First-principles data

Task: estimate the revPBE+D3(BJ) result for Si₂GeN₄ (space group P2₁/m).
Answer: calculated band gap 3.9 eV

Task: estimate the B3LYP result for Li2GeTeO6 (space group R3).
Answer: calculated band gap 5.2 eV
Measurements on it find a band gap of 4.65 eV (powder, diffuse reflectance).

Q: What does GGA-PBE give for the (0001) surface of Sr3CrN3 (space group P63/m) (10.5 Å film) (remark: doubtful)?
A: The calculated band gap is 0.2 eV.

Task: estimate the PBE+D3(BJ) result for a sheet of InTe (space group R3m) (2 layers).
Answer: calculated band gap 1.0 eV
When InTe (P63/mmc) is measured, the band gap is 1.8 eV (film, 2 layers, scanning tunnelling spectroscopy).